C6FI2N3O6 in C2, +2% uniaxial strain along [001] | HSE06+D3 | calculated lowest direct bandgap 3.250 eV | E_strained − E_unstrained 0.029 meV per atom | uniaxial stress σ (positive in tension) 0.123 GPa
Hf4Ni4BiSb3 in Fmm2 | r2SCAN+rVV10 | D(E) averaged from about 0.4 eV below to about 0.4 eV above E_F 0.558 states/eV per atom
TiMoIr2Co4 in Amm2 | r2SCAN | K_0 286 GPa
MgZnHg2SeTe3 in Aem2 | PBEsol | energy difference ΔE with respect to the Pmm2 ordered configuration -8.097 meV per atom
ScBiO3 in Cc, +1.5% uniaxial strain along [001], other dimensions held | PBEsol | effective mass of electrons 0.53 m_0
NbTiSe4 in Cmmm | OFR2 | calculated energy band gap 0.00 eV
Cd3Zn2Se4Te in Imm2 | r2SCAN | effective mass of electrons 0.10 m_0
CO2-I, at 1.5 GPa | HSE06+D3 | atomic volume 13.4 Å³ per atom; vs measured: CO2 (Pa-3) at ambient pressure: volume 14.82 Å³/atom (150 K, diffraction)
NbRh2Fe in P4/mmm | PBEsol | calculated density 10.34 g/cm³ | average nearest-neighbor distance 2.646 Å | a-axis length 3.217 Å | unit-cell parameter c 5.504 Å | mean bond length between the Rh site and its 14 nearest neighbours 2.832 Å
WAu7 in I4/mmm | PET-OMat-S (machine-learned potential) | isotropic shear modulus μ (Hill approximation) 26.83 GPa | Young's modulus (Voigt–Reuss–Hill average) 76.09 GPa | single-crystal elastic constant C11 182.0 GPa | single-crystal elastic constant C12 132.9 GPa | single-crystal elastic constant C13 146.8 GPa | single-crystal elastic constant C33 170.0 GPa
Cd2HfTiO6 in R3 | r2SCAN | effective mass of electrons 0.97 m_0
Cs2UO4 in Cmmm, +1% uniaxial strain along [100] | HSE06 | calculated lowest direct bandgap 4.023 eV | E_strained − E_unstrained 0.176 meV per atom | uniaxial stress σ (positive in tension) 0.173 GPa
LaPtSbO6 in P312 | HSE06 | E_f -1.88 eV atom⁻¹
Fr4AuBr3 in Cmmm | PBEsol | K_0 12 GPa
CdHg2S2Se in R3m, -2.25% biaxial strain in the (0001) plane | WC | E_strained − E_unstrained 7.275 meV per atom | ⟨σ_∥⟩ (tension positive) -1.937 GPa
Mg2HgZnS4 in Cm, +1.5% biaxial strain in the (010) plane | GLLB-SC | calculated energy band gap 2.49 eV